Calculated properties

We ran DFT-r2SCAN on Hg₄BeSTe₄ (Imm2) and found that its V/N is 30.5 Å3/atom. We ran DFT-PBEsol on RbCs₂AsF₆ (Fm3̄m) (under uniaxial strain of -0.8% in the [110] direction) and found that its V/N is 20.7 Å3/atom. When Al₂BP₃ (P3m1) is calculated with r2SCAN+D3(BJ), the V/N is 17.4 Å3/atom. We ran DFT-r2SCAN on BaAg2Si2 (I4/mmm) (+2% biaxial strain in the (110) plane) and found that its V/N is 22.3 Å3/atom. We ran MACE-MPA-0 (machine-learned potential) on InAg₂Mg₃ (P4/mmm) and found that its V/N is 20.0 Å3/atom. We ran AM05 on TiV3C4 (Pmm2) and found that its V/N is 11.6 Å3/atom. When VZrSb (I4/mmm) is calculated with MS1, the V/N is 19.3 Å3/atom. When OsCeSi₃ (I4mm) is calculated with MACE-MPA-0 (machine-learned potential), the V/N is 17.8 Å3/atom. We ran DFT-HSE06 on ZnCu₄Hf (F4̄3m) and found that its V/N is 13.8 Å3/atom. We ran DFT-r2SCAN on In₄Sc₃Y (I4/mmm) and found that its V/N is 23.3 Å3/atom. When LaY5Al4 (P4/mmm) is calculated with DFT-PBEsol, the V/N is 24.7 Å3/atom. We ran GAM on ordered Cd₀.₂₅Hg₀.₇₅Te (R3m) (at a pressure of 0.5 GPa) and found that its V/N is 38.6 Å3/atom. We ran vdW-DF2 on In₂PBi (I4̄2d) and found that its V/N is 35.6 Å3/atom. When Nb₂Mg₃O₈ (C2/m) (under uniaxial strain of -1.5% in the [001] direction) is calculated with DFT-PBEsol, the V/N is 11.7 Å3/atom. When HgMg₂SSe₂ (P3m1) is calculated with N12, the V/N is 25.6 Å3/atom. When Co₂NiSi₃ (P4/mmm) is calculated with DFT (LDA), the V/N is 10.3 Å3/atom. When Ge₅Si₂C (Cmm2) is calculated with DFT-r2SCAN, the V/N is 18.8 Å3/atom. We ran rigid-ion Morse (force field) on MgZn2O3 (I-4m2) and found that its V/N is 11.8 Å3/atom. When SrGaAlS4 (P4/nbm) is calculated with r2SCAN+rVV10+SOC, the V/N is 23.3 Å3/atom. When BiAlRbH (P3m1) is calculated with HISS+SOC, the V/N is 28.0 Å3/atom. We ran DFT-PBEsol on CaC₂-III (C2/m) and found that its V/N is 15.6 Å3/atom. As measured, CaC2 (P-1) has a volume of 16.32 Å³/atom (diffraction). We ran DFT-PBEsol on ScHfZr3 (Cm) (+0.8% biaxial strain in the (001) plane) and found that its V/N is 22.3 Å3/atom. We ran DFT-HSE06 on TlNa₂PSe₄ (I4̄2m) and found that its V/N is 28.8 Å3/atom. We ran SCAN+rVV10 on W₅Nb₃ (P4/mmm) and found that its V/N is 16.3 Å3/atom. When ordered Hg₀.₅Zn₀.₅Se (Cm) (at a pressure of 4 GPa) is calculated with DFT-r2SCAN, the V/N is 24.3 Å3/atom. When TiIn₂CaO₆ (R3) (at a pressure of 6 GPa) is calculated with DFT-r2SCAN, the V/N is 12.0 Å3/atom. When Sc₃SiTe₂ (Immm) is calculated with DFT-HSE06, the V/N is 23.6 Å3/atom. When HgCuAgSiSe₄ (I4̄) is calculated with PET-OMAD-S (machine-learned potential), the V/N is 23.5 Å3/atom. When InAgAuCu (I4̄m2) is calculated with DFT-r2SCAN, the V/N is 16.9 Å3/atom. When SnRu₃Sc₂ (C2/m) is calculated with PET-OMat-S (machine-learned potential), the V/N is 16.6 Å3/atom. When ordered Ba₀.₇₅Ca₀.₂₅Te (Cmmm) is calculated with PBEsol+D3(BJ), the V/N is 37.6 Å3/atom. When Mn₂YbSb₂ (P3̄m1) is calculated with DFT-HSE06, the V/N is 27.1 Å3/atom. Experiment gives it a volume of 26.35 Å³/atom (diffraction).